DFT results

Ca2AsI (space group R-3m) / LDA (remark: doubtful) / electron effective mass m*: 0.41 m_e
Pt / GFN1-xTB (tight binding) / cell volume per atom: 17.3 Å³/atom [experiment: volume 15.09 Å³/atom (diffraction)]
ceria (CeO2), +2% biaxial strain in the (001) plane, other dimensions held / SevenNet-0 (machine-learned potential) (remark: without LO-TO splitting) / maximum zone-center phonon frequency (no LO-TO splitting): 403 cm⁻¹ [experiment: unstrained CeO2 (cubic fluorite, Fm-3m): highest zone-centre phonon 464 cm⁻¹ (ceramic, 300 K, Raman scattering)]
ordered In0.5Ga0.5N (space group I-42d, no. 122) / PET-OMAD-S (machine-learned potential) / elastic stiffness constant C44: 102.7 GPa / Hill-averaged Poisson ratio: 0.296 / empirical-model Hv: 10.90 GPa / isotropic aggregate VP: 6.124 km/s / polycrystalline transverse sound velocity: 3.298 km/s / Debye temperature from elastic constants: 462.6 K
wurtzite SiC, at 1.5 GPa / PET-MAD-S 1.6+D3(BJ) (machine-learned potential) / cell volume per atom: 10.2 Å³/atom [experiment: SiC (P63mc) at ambient pressure: volume 10.34 Å³/atom (diffraction)]
SrAl2Ge2 (space group P-3m1, no. 164) / RPBE (remark: doubtful: it includes the strain energy of another functional's geometry) / heat of formation: -0.35 eV atom⁻¹
khatyrkite (Al2Cu) / PW91 / cell volume per atom: 15.1 Å³/atom [experiment: volume 14.96 Å³/atom (diffraction)]
TiAgAl2 (space group P-6m2) / vdW-DF2 / calculated VBM–CBM gap: 0.00 eV
nickeline (NiAs) (space group P63/mmc, no. 194), +2% biaxial strain in the (11-20) plane / LDA (VWN) / density of states within about 0.2 eV of the Fermi energy: 0.547 states/eV per atom / ⟨vF⟩: 5.909 10⁵ m/s
Nb2C (space group P-3m1, no. 164), at 12 GPa / PBEsol / resistivity–mean free path product in the basal plane: 15.47 10⁻¹⁶ Ω m² / ρλ product along [001]: 15.73 10⁻¹⁶ Ω m²
Tl2CdCl4 (space group I4/mmm, no. 139), on the lattice of Cs2CdCl4 / r2SCAN (remark: doubtful) / harmonic mean of the directional hole effective masses: 1.510 m_e
hexagonal Laves phase CaMg2 / PBEsol (remark: without LO-TO splitting) / maximum zone-center phonon frequency (no LO-TO splitting): 285 cm⁻¹